Calculated properties

| formula | symmetry | system | functional | remark | mean atomic volume [Å³/atom] | experimental value |
|---|---|---|---|---|---|---|
| Rb2AuH5 | I4mm | +1.2% biaxial strain in the (001) plane | HISS+SOC | - | 20.1 | - |
| Rb2Au2SeS3 | Amm2 | - | WC | - | 26.1 | - |
| MoTi2SiC4 | P3m1 | - | DFT (r2SCAN) | - | 12.3 | - |
| GdRbO2 | R-3m | - | SevenNet-0 (machine-learned potential) | - | 20.5 | volume 17.79 Å³/atom (diffraction) |
| Ca2ScTaO6 | Fm-3m | - | DFT (PBEsol) | - | 12.7 | - |
| shcherbinaite (V2O5) | - | +1.5% [010] uniaxial strain | hybrid DFT (HSE06) | doubtful: it relaxed to a cell whose proportions differ from the given one's by over 8% | 13.7 | unstrained V2O5 (Pmmn): volume 12.91 Å³/atom (diffraction) |
| CdGa2Se3Te | P1 | - | DFT (r2SCAN) | - | 27.8 | - |
| CsKZrF6 | P312 | - | PET-MAD-S 1.6 (machine-learned potential) | - | 23.1 | - |
| Sn4BN3 | Pm-3m | - | AM05 | - | 13.7 | - |
| trigonal BaSi2 | P-3m1 | -2.25% equibiaxial strain in (11-20) | r²SCAN+SOC | - | 24.7 | unstrained BaSi2 (P-3m1): volume 25.20 Å³/atom (diffraction) |
| CdIn4P4Se | R3m | - | hybrid DFT (HSE06) | - | 26.3 | - |
| ordered In2.5Ga0.5S4 | I-4 | -2% [110] uniaxial strain | hybrid DFT (HSE06) | doubtful: this method may have relaxed the cell to another structure than the given one | 23.3 | - |